Simulation summary

According to PET-OMAD-S (machine-learned potential), ordered In$_{0.25}$Al$_{0.75}$Sb in R3m has a mean atomic volume of 30.4 Å³ per atom.
According to DFT-LDA, ferroelectric LiNbO3 in R3c has a computed bandgap energy of 3.46 eV. Experiment gives LiNbO3 (R3c) a band gap of 4.0 eV (approximate).
At the AM05 level, BaMg$_{2}$Sb$_{2}$ in P$\bar{3}$m1 shows a direction-averaged hole mass m$_{h}$ (harmonic mean) of 0.225 mₑ.
At the GGA-PBEsol level, ordered Mg$_{0.75}$Cd$_{0.25}$Te in P$\bar{4}$3m shows a crystal density of 4.299 g cm⁻³, an average nearest-neighbour interatomic distance of 2.791 Å, a cell parameter a of 6.453 Å, a mean interatomic distance between cadmium and its 4 nearest neighbouring atoms of 2.817 Å and a mean interatomic distance between magnesium and its 4 nearest neighbouring atoms of 2.787 Å.
According to GGA-PBE, antifluorite sodium oxide has a G$_{VRH}$ of 30.37 GPa, an E$_{VRH}$ of 74.49 GPa, an elastic stiffness c11 of 102.6 GPa, an elastic stiffness c12 of 16.78 GPa, an elastic stiffness c44 of 24.03 GPa and a highest phonon frequency at q = 0 for the cell used in the calculation of 343.5 cm^-1.
According to SevenNet-0 (machine-learned potential), rock-salt TiN in Fm-3m has a mean atomic volume of 9.6 Å³ per atom. When it is measured, the volume is 9.51 Å³/atom (diffraction).
At the GGA-PBEsol level, ordered InP$_{0.75}$Sb$_{0.25}$ in I$\bar{4}$2m shows a cell parameter a of 6.041 Å, a unit-cell edge length c of 12.04 Å, a crystal density of 5.094 g cm⁻³ and an average nearest-neighbour interatomic distance of 2.581 Å.
According to GGA-PBEsol, zinc-blende aluminum phosphide in F$\bar{4}$3m ([111] axis strained uniaxially by +2%) has a G$_{VRH}$ of 46.01 GPa, an E$_{VRH}$ of 116.4 GPa, an energy difference ΔE with respect to the unstrained lattice of 3.703 meV/atom, a longitudinal stress in uniaxial tension (+) or compression (−) of 2.920 GPa and a ν (Hill average) of 0.265.
At the GGA-PBEsol level, TiRu in R$\bar{3}$m shows a mean atomic volume of 14.1 Å³ per atom. When TiRu (Pm-3m) is measured, the volume is 14.47 Å³/atom (diffraction).
According to GGA-PBEsol, rock-salt hafnium carbide ([001] axis strained uniaxially by -3%) has a lowest zone-centre optic mode frequency (negative when imaginary) of 426.7 cm^-1, a ρ$_{ab}$ (phonon-limited, 300 K) of 12.75 μΩ cm, a c-axis resistivity due to electron-phonon scattering at 300 K of 11.17 μΩ cm, a λ$_{ep}$ of 0.169 and an electron MFP at 300 K of 26.55 nm. Measurements on unstrained HfC (Fm-3m) find a resistivity of 40 μΩ cm (ceramic). Measurements on unstrained HfC (cubic (A1), Fm-3m) find a resistivity of 37 μΩ cm.
At the GGA-PBE level, InAl2NAs2 in I-4m2 shows a bulk elastic modulus of 78 GPa.
According to DFT-LDA, CdHgSeTe in P3m1 has a G$_{VRH}$ of 12.18 GPa, an E$_{VRH}$ of 34.00 GPa, an elastic stiffness c11 of 72.39 GPa, an elastic stiffness c12 of 49.29 GPa, an elastic stiffness c13 of 41.03 GPa and an elastic stiffness c33 of 82.57 GPa.
According to HSE06@PBE, tetragonal strontium molybdate has a computed bandgap energy of 5.56 eV.
At the r²SCAN level, TiAgAl$_{2}$ in P4/mmm shows an elastic Debye temperature θ$_{D}$ of 459.2 K.
At the PET-OMAD-S (machine-learned potential) level, rock-salt scandium bismuthide in Fm$\bar{3}$m shows an aggregate compressional wave velocity V$_{P}$ of 3.617 km/s, a v$_{t}$ (polycrystal) of 2.085 km/s and an elastic Debye temperature θ$_{D}$ of 232.2 K.
At the HSE06@PBE level, tetragonal rutile tin dioxide (+3% (001) biaxial strain, out-of-plane dimension fixed) shows a computed bandgap energy of 2.19 eV. When unstrained SnO2 (rutile, P42/mnm) is measured, the band gap is 3.7 eV (0 K).
At the GGA-PBEsol level, CdZn3O4 in P-43m shows a lowest zone-centre optic mode frequency (negative when imaginary) of 93.15 cm^-1.
At the GGA-PBE level, TiAlRu$_{2}$ in P4/mmm shows a mean atomic volume of 14.1 Å³ per atom.
According to GGA-PBE, B2 NiAl in Pm-3m has an elastic stiffness c44 of 117.9 GPa, a ν (Hill average) of 0.307, an aggregate compressional wave velocity V$_{P}$ of 6.574 km/s, a v$_{t}$ (polycrystal) of 3.470 km/s and an elastic Debye temperature θ$_{D}$ of 502.9 K. Measurements on NiAl (Pm-3m) find a C44 of 112.1 GPa (B2) and a Poisson's ratio of 0.31 (CsCl type (B2)).
According to LAK, TaHfC$_{2}$ in R$\bar{3}$m (remark: doubtful: it includes the strain energy of another functional's geometry) has a heat of formation of -0.91 eV/atom.
At the GGA-PBEsol level, wurtzite ZnO in P63mc (-0.8% biaxial strain in the (0001) plane) shows a relative change in the (0001) interplanar spacing of 0.810 %.
At the WC level, Cu3Au-type PdCu$_{3}$ (+1.6% (001) biaxial strain) (remark: doubtful) shows a ⟨v$_{F}$⟩ of 7.010 10⁵ m/s.
At the SCAN level, Pb$_{2}$SnSe$_{2}$Te in I4/mmm (remark: doubtful: it includes the strain energy of another functional's geometry) shows a heat of formation of -0.46 eV/atom.
At the GGA-PBEsol level, ZrNbCN in P3m1 shows a crystal density of 7.650 g cm⁻³, an average nearest-neighbour interatomic distance of 2.229 Å, a cell parameter a of 3.120 Å, a unit-cell edge length c of 5.412 Å and a mean bond length between the Zr site and its 6 nearest neighbours of 2.286 Å.